Calculated properties

Compound	Symmetry	System	Method	Remark	Result	expt.
Ba2PCl	R-3m	-	DFT (PBEsol)	-	calculated direct gap E_g,dir 0.914 eV	-
Pt2MnO4	Fd-3m	-	PBE+U	-	ΔE_f -0.90 eV atom⁻¹	-
ordered Ge0.5Si0.5O2	P321	-	DFT (PBE)	doubtful: it includes the strain energy of another functional's geometry	ΔE_f -2.08 eV atom⁻¹	-
ordered Hf0.5Zr0.5O2	P-4m2	-	DFT (PBEsol)	-	static k value 55.3	Hf0.5Zr0.5O2 (alloy, mixed orthorhombic/tetragonal): static permittivity 61 (298 K, 10 nm ALD film, oxygen-deficient (0.1 s ozone dose), 1 kHz, zero bias, small-signal capacitance)
PbGe2SiO8	C2	-	SevenNet-l3i5 (machine-learned potential)	-	volume per atom 16.5 Å^3/atom	-
ordered Sc0.5Al0.5N	P3m1	-	DFT (PBEsol)	-	calculated band-gap energy 3.22 eV	-
alpha-Cr2O3	-	-	rigid-ion Morse (force field)	-	volume per atom 9.8 Å^3/atom	volume 9.66 Å³/atom (diffraction)
rutile VO2	P42/mnm	at 3 GPa	r2SCAN meta-GGA	-	density of states within about 0.2 eV of the Fermi energy 0.449 states/eV per atom; spin polarization around the Fermi energy 100 %; highest spin moment of any atom 1.099 μ_B	-